compound & symmetry & method & remark & formation energy [eV per atom] & experiment \\
\hline
CeNiAlSi$_{3}$ & Cmcm, no. 63 & OFR2 & doubtful: it includes the strain energy of another functional's geometry & -0.47 & - \\
CoPdAu2Sn4 & C2/m & r2SCAN & - & -0.18 & - \\
Mg$_{2}$MnPd$_{3}$ & P$\bar{3}$m1, no. 164 & PBEsol & not the ground state & -0.49 & - \\
Cr3W3B8 & P-1 & rev-vdW-DF2 & doubtful: it includes the strain energy of another functional's geometry & -0.34 & - \\
Cu$_{8}$In$_{6}$Sn$_{6}$BiSb$_{3}$ & Pm, no. 6 & r2SCAN & - & 0.04 & - \\
SrCaInN & Cmcm, no. 63 & HSE06 & doubtful: it includes the strain energy of another functional's geometry & -0.61 & - \\
NiAl2O4 & Fd-3m & AM05 & - & -2.19 & formation enthalpy = -1921 kJ/mol (298 K, Kubaschewski's thermochemical tables) \\
YPt2B2C & I4/mmm & LDA & doubtful: it includes the strain energy of another functional's geometry & -0.64 & - \\
BaIrCu & C2/m, no. 12 & r2SCAN & - & -0.12 & - \\
Sr$_{2}$PtZn & P2$_{1}$/m, no. 11 & PBEsol & - & -0.55 & - \\
InSbSeTe$_{2}$ & R$\bar{3}$m, no. 166 & r2SCAN+rVV10 & doubtful: it includes the strain energy of another functional's geometry & -0.32 & - \\
Zr$_{2}$Ta$_{6}$Rh & Immm, no. 71 & PET-OMat-S (machine-learned potential) & - & -0.04 & - \\
Ta3NbW4 & Pmmm & LDA & - & -0.09 & - \\
IrPt8 & I4/mmm & HSE06 & doubtful: it includes the strain energy of another functional's geometry & 0.04 & - \\
Sc6Au5Ag & Cmmm & SevenNet-0 (machine-learned potential) & - & -0.76 & - \\
BaCa$_{2}$Mg & P4mm, no. 99 & HSE06 & doubtful: it includes the strain energy of another functional's geometry & -0.02 & - \\
In$_{3}$GaTe$_{3}$Se & Cm, no. 8 & LDA & doubtful: it includes the strain energy of another functional's geometry & -0.26 & - \\
Zr$_{2}$SnTiTe$_{8}$ & C2/m, no. 12 & r2SCAN+D3(BJ) & - & -0.72 & - \\
ZrPd$_{4}$Zn$_{5}$ & P4/mmm, no. 123 & BEEF-vdW & doubtful: it includes the strain energy of another functional's geometry & -0.46 & - \\
ZnHgSe$_{2}$ & Cm, no. 8 & HSE06 & - & -0.58 & - \\
tetragonal perovskite CsSrCl$_{3}$ & - & mBEEF & - & -2.65 & - \\
BaPd$_{2}$P$_{4}$ & I4/mmm, no. 139 & PET-OMat-S (machine-learned potential) & - & -0.67 & - \\
Ac$_{4}$CoCl$_{5}$ & Immm, no. 71 & SevenNet-l3i5 (machine-learned potential) & - & -1.76 & - \\
H$_{2}$HgNCl & Pmma, no. 51 & r2SCAN+D3(BJ) & - & -0.44 & - \\